{"compound": "CaAl3", "space_group": "#225", "method": "LDA", "volume [Å³ per atom]": 19.3}
{"compound": "RbAgF2", "space_group": "#166", "method": "r2SCAN", "volume [Å³ per atom]": 24.5}
{"compound": "MgHg4Se4Te", "space_group": "I-4m2", "system": "+3.6% biaxial strain in the (001) plane", "method": "r2SCAN+D3(BJ)", "volume [Å³ per atom]": 29.7}
{"compound": "Rb2Ag2ThO4", "space_group": "#12", "method": "r2SCAN+D4", "volume [Å³ per atom]": 19.3}
{"compound": "MoPtGe", "space_group": "#11", "method": "BEEF-vdW", "volume [Å³ per atom]": 16.0}
{"compound": "Cd5SeTe4", "space_group": "I-4m2", "method": "PET-OMat-S (machine-learned potential)", "volume [Å³ per atom]": 35.0}
{"compound": "Zr2VIn3", "space_group": "#166", "method": "HSE06", "volume [Å³ per atom]": 21.1}
{"compound": "orthorhombic CsPbBr3", "space_group": "Pnma", "system": "-2.4% uniaxial strain along [100]", "method": "PET-OMAD-S+D3(BJ) (machine-learned potential)", "volume [Å³ per atom]": 34.0, "experiment": "unstrained CsPbBr3 (Pnma): volume = 39.66 Å³/atom (293 K, diffraction)"}
{"compound": "ordered LaAs0.5Sb0.5", "space_group": "#123", "method": "HSE06", "volume [Å³ per atom]": 32.3}
{"compound": "L12 TiIr3", "space_group": "Pm-3m", "method": "HSE06", "volume [Å³ per atom]": 14.1, "experiment": "volume = 14.36 Å³/atom (diffraction)"}
{"compound": "ScZr2Mg", "space_group": "#119", "method": "PET-OMAD-S (machine-learned potential)", "volume [Å³ per atom]": 21.9}
{"compound": "VRu", "space_group": "#123", "method": "HISS+SOC", "volume [Å³ per atom]": 13.1, "experiment": "volume = 13.54 Å³/atom (diffraction)"}
{"compound": "Sc2MgO4", "space_group": "#160", "method": "rigid-ion Morse (force field)", "volume [Å³ per atom]": 12.5}
{"compound": "FePt2Pd", "space_group": "#123", "method": "LDA", "remark": "not the ground state", "volume [Å³ per atom]": 13.7}
{"compound": "AgIn2AsS2", "space_group": "#119", "method": "PBEsol+D3", "volume [Å³ per atom]": 25.1}
{"compound": "NbTiSi", "space_group": "I4/mmm", "method": "r2SCAN+SOC", "volume [Å³ per atom]": 15.7}
{"compound": "ScZn2In", "space_group": "#123", "method": "PBEsol", "volume [Å³ per atom]": 17.8}
{"compound": "NiAs-type MgSe", "method": "WC", "volume [Å³ per atom]": 20.4}
{"compound": "Al5P2AsN2", "space_group": "I-4m2", "method": "PET-MAD-S 1.6 (machine-learned potential)", "volume [Å³ per atom]": 16.1}
{"compound": "Ru2PtAl3", "space_group": "#65", "system": "under 3 GPa", "method": "HSE06", "volume [Å³ per atom]": 13.2}
{"compound": "TiTaCu", "space_group": "#129", "system": "under 9 GPa", "method": "rVV10", "volume [Å³ per atom]": 15.1}
{"compound": "CdGe2I6", "space_group": "C2/m", "method": "SCAN+rVV10", "volume [Å³ per atom]": 36.1}
{"compound": "C40 VSi2", "method": "LDA", "volume [Å³ per atom]": 12.3, "experiment": "volume = 12.82 Å³/atom (diffraction)"}
{"compound": "LaIrSb2", "space_group": "#129", "method": "PET-MAD-S 1.6 (machine-learned potential)", "volume [Å³ per atom]": 24.9}
{"compound": "Sr2SnTe3Se", "space_group": "#40", "method": "r2SCAN", "volume [Å³ per atom]": 36.2}
{"compound": "KHCl2", "space_group": "I4/mcm", "method": "r2SCAN-L", "volume [Å³ per atom]": 22.8}
{"compound": "ordered Ba0.25Ca0.75S", "space_group": "#123", "system": "under 2 GPa", "method": "HSE06", "volume [Å³ per atom]": 25.1}
{"compound": "NaSnAs", "space_group": "R3m", "method": "LDA", "volume [Å³ per atom]": 26.0}
{"compound": "CaCd2ZnTe4", "space_group": "#82", "method": "r2SCAN", "volume [Å³ per atom]": 35.6}
{"compound": "MgZnY", "space_group": "#189", "method": "PET-OMAD-S (machine-learned potential)", "volume [Å³ per atom]": 22.9}
{"compound": "B1 CdS", "system": "+4.5% [001] uniaxial strain", "method": "PBEsol", "volume [Å³ per atom]": 20.1, "experiment": "unstrained CdS (F-43m): volume = 24.81 Å³/atom (diffraction)"}
{"compound": "Cs2BaCl2Br2", "space_group": "#139", "method": "r2SCAN", "volume [Å³ per atom]": 46.4}